DFT results

1. CoIn2 (P4/mmm): PET-OMat-S (machine-learned potential) atomic volume 19.8 Å3/atom; vs experiment: CoIn2 (Fddd): volume = 18.46 Å³/atom (diffraction)
2. ordered Si0.5Sn0.5O2 (P2_1/c): PBEsol atomic volume 9.8 Å3/atom
3. Ag2HgSiTe4 (I-42m): LDA atomic volume 30.2 Å3/atom
4. Ga2BP3 (I-4m2): PET-OMat-S (machine-learned potential) atomic volume 17.5 Å3/atom
5. cubic MgO2, -1% biaxial strain in the (001) plane: PBEsol atomic volume 9.3 Å3/atom
6. gamma-InSe, -0.8% uniaxial strain along [11-20]: rev-vdW-DF2 atomic volume 29.8 Å3/atom
7. Sn4SSeTe2 (R3m), +3.6% biaxial strain in the (11-20) plane: revPBE0 atomic volume 32.0 Å3/atom
8. AlRhPdZn (F-43m): PET-OMAD-S (machine-learned potential) atomic volume 13.4 Å3/atom
9. Ta2Pd (P4/nmm): PET-OMAD-S (machine-learned potential) atomic volume 16.6 Å3/atom
10. HgSc4As4Se (R3m): r2SCAN atomic volume 28.5 Å3/atom
11. MgScPtAg (F-43m): PBEsol atomic volume 17.2 Å3/atom
12. Sc2AlP (Cmcm): PBEsol atomic volume 19.3 Å3/atom
13. GeSn4SeTe4 (I4mm): optB88-vdW atomic volume 32.7 Å3/atom
14. NbPtCu4 (F-43m), +1.6% biaxial strain in the (110) plane: HSE06 atomic volume 13.2 Å3/atom
15. Ge4SSeTe2 (R3m), at 4.5 GPa: PBEsol atomic volume 21.5 Å3/atom
16. Y3Zn2Al (C2/m): HSE06 atomic volume 23.3 Å3/atom
17. GaAl2P2Sb (I-4m2): vdW-DF-cx atomic volume 23.7 Å3/atom
18. WTa2Mo6 (P-31m): EAM (force field) atomic volume 16.1 Å3/atom
19. TaAu2 (P21/m): PBEsol atomic volume 17.0 Å3/atom
20. Te (Pm-3m), at 3 GPa: PET-OMAD-S (machine-learned potential) atomic volume 29.6 Å3/atom; vs experiment: Te (P3221) at ambient pressure: volume = 33.77 Å³/atom (diffraction)
21. BiSbTe5 (Cm): r²SCAN+D3(BJ) atomic volume 37.7 Å3/atom
22. Au7Cu (Fm-3m): LDA atomic volume 16.1 Å3/atom
23. FrRb2Ag3P2 (R-3m): HSE06 atomic volume 30.6 Å3/atom
24. Lu6In3PN2 (C2/m): PET-OMat-S (machine-learned potential) atomic volume 21.2 Å3/atom